DFT results

Formula & Symmetry & Theory & Result & experimental value \\
\hline
Sc5Co4In & P4/mmm & r²SCAN & electron occupation of the 3d subshell per scandium atom 2.0; centroid of the occupied Sc 3d PDOS (E_F = 0) -1.68 eV; electron occupation of the 3d subshell per cobalt atom 7.9; centroid of the occupied Co 3d PDOS (E_F = 0) -1.75 eV; electron occupation of the 5s subshell per indium atom 1.2; centroid of the occupied In 5s PDOS (E_F = 0) -5.88 eV & - \\
Tl2PbHgO2 & P21/m & r²SCAN+rVV10 & formation energy per atom -0.7 eV atom⁻¹ & - \\
Co3(BO3)(PO4) & Cm & r²SCAN+U & average QTAIM atomic volume of Co 9.9 Å³; average QTAIM atomic volume of B 1.7 Å³; average QTAIM atomic volume of P 2.7 Å³; average QTAIM atomic volume of O 14.0 Å³ & - \\
HfZrPt & P4/mmm & r²SCAN & C11 255 GPa; C12 111 GPa; C13 122 GPa; C33 177 GPa; C44 78.3 GPa; C66 63.7 GPa & - \\
NbO2F & Cc & r²SCAN & effective electron mass in the c direction 0.43 m₀; electron mass parallel to the b-axis 0.73 m₀ & - \\
Ti3FeRh2 & Cmmm & r²SCAN & λ at the reflectance dip 470 nm; reflectance at the dip 47 % & - \\
SrMn2As2 & I4/mmm & r²SCAN & dE_g/dP -46.1 meV/GPa; calculated slope of E_g versus the natural logarithm of volume 2.34 eV; calculated hydrostatic deformation potential of the lowest direct gap (dE/d ln V) 1.56 eV; slope of ln(magnetic moment) vs. ln(volume) 0.35; bulk modulus (K) 50.7 GPa & - \\
Ba11Os4O24 & I41/a & r²SCAN & total spin moment (SOC included) 0.07 μB per formula unit & - \\
KAuH2Cl8 & P-1 & r²SCAN+rVV10 & electron m* at 8° relative to [011] 5.2 m₀; electron m* at 7° relative to [01−1] 12 m₀; effective mass of electrons at an angle of 10° to the normal of the (100) plane 31 m₀ & - \\
LaZn & Pmma & r²SCAN & color coordinate L* 82; a* 0.00; yellowness (b*) -3; C* (CIELAB color) 3 & - \\
CrNi8 & I4/mmm & r²SCAN & net magnetization 0.8 Bohr magnetons per atom & CrNi8 (alloy, Fm-3m): saturation moment per atom 0.0415 μB (5 K, SQUID magnetometry) \\
Cs2CN2 & Immm & HSE & calculated band-gap energy 3.4 eV & - \\
Ca3Ni2Si4 & C2/m & r²SCAN & average interband contribution to Im(ε) in the 800–2500 nm range 26 & - \\
SrScGa & P4/nmm & r²SCAN & calculated band-gap energy 0.0 eV & - \\
Y3Zn9Al2 & Immm & r²SCAN & bulk modulus B_0 84 GPa & - \\
C12H8Br2MnN4 & Pnnm & r²SCAN+rVV10 & formation energy per atom 0.0 eV atom⁻¹ & - \\
AsS2 & P-1 & r²SCAN+rVV10 & shortest S–S bond length 2.09 Å; first-neighbor distance r(As–S) 2.24 Å & - \\
Y4CuSe2S & P2/m & r²SCAN & bare conduction-electron plasma energy E_p 2.88 eV; lowest principal unscreened plasma frequency 2.52 eV; lowest volume plasmon energy E_p 16.07 eV; negative of the ratio of the real to the imaginary part of the permittivity at 633 nm 0.11; total solar absorptance of an opaque surface 54 %; luminous transmittance of a 10 nm thick film 54 % & - \\
Sr2Ir4ZnGa3 & P-4m2 & r²SCAN & formation energy per atom -0.6 eV atom⁻¹ & - \\
Ca3InGa3 & C2/m & r²SCAN & real part of the dielectric function at 633 nm -0.60; optical dielectric constant (imaginary part, 633 nm) 20 & - \\
Na2RuO3 & C2/c & r²SCAN & average QTAIM atomic volume of Na 7.6 Å³; average QTAIM atomic volume of Ru 11.3 Å³; average QTAIM atomic volume of O 13.4 Å³ & - \\
Ba3BP3O12 & Ibca & r²SCAN & first-neighbor distance r(B–O) 1.45 Å; first-neighbor distance r(P–O) 1.51 Å; first-neighbor distance r(Ba–O) 2.65 Å & - \\
Pd7Ge & Fm-3m & r²SCAN & first-neighbor distance r(Pd–Ge) 2.76 Å; shortest Pd–Pd bond length 2.76 Å & - \\
Zn7Ga5 & C2/m & r²SCAN & shortest Zn–Zn bond length 2.63 Å; first-neighbor distance r(Zn–Ga) 2.65 Å & - \\